How well do first-principles methods describe 211 MAX phase Ta2AlC?

Lattice thermal conductivity at 300 K: calculated: r2SCAN meta-GGA 40 W/(m K) | experiment: 28.4 W/(m K) (thermal conductivity, 298 K)
Thermal expansion at 300 K: calculated: r2SCAN meta-GGA 6 10⁻⁶/K | experiment: 8 10⁻⁶/K (211 MAX phase, polycrystal, dilatometry); 7.2 10⁻⁶/K (dilatometry)
Density: calculated: r2SCAN meta-GGA 11.67 g/cm³; DFT (PBE) 11.51 g/cm³; DFT (PBEsol) 11.79 g/cm³; r2SCAN+rVV10 11.74 g/cm³ | experiment: 11.46 g/cm³
Resistivity at 300 K: calculated: DFT (PBEsol) 13.1 μΩ cm; the Boltzmann equation for a metal (on r2SCAN's electron-phonon coupling, with PBEsol's spin-orbit correction) 15.99 μΩ cm; r2SCAN meta-GGA 13.39 μΩ cm; PBEsol + spin-orbit coupling 16 μΩ cm | experiment: 25.6 μΩ cm (ceramic); 23 μΩ cm (273 K)
Longitudinal speed of sound: calculated: PET-MAD-S 1.6 (machine-learned potential) 5.011 km/s; DFT (PBEsol) 5.693 km/s; HSE06 hybrid DFT 5.691 km/s; r2SCAN meta-GGA 5.71 km/s | experiment: 5350 m/s, or 5.35 km/s (211 MAX phase)
Bulk modulus: calculated: HSE06+D3 226 GPa; PET-OMat, Reuss's bound at 300 K, on a structure that the potential relaxed and DFT didn't 184 GPa; revPBE 190 GPa; B3LYP 190 GPa; vdW-DF3-opt2 200 GPa; HSE06 hybrid DFT 206 GPa; PET-OMAD, Reuss's bound at 300 K, on a structure that the potential relaxed and DFT didn't 180 GPa; DFT-LDA 213 GPa; PBE0 206 GPa; LAK 206 GPa; DFT (PBE) 195 GPa; PBE+D3 208 GPa; r2SCAN meta-GGA 208 GPa; revPBE+D3 214 GPa | experiment: 251 GPa (by compression in a diamond-anvil cell)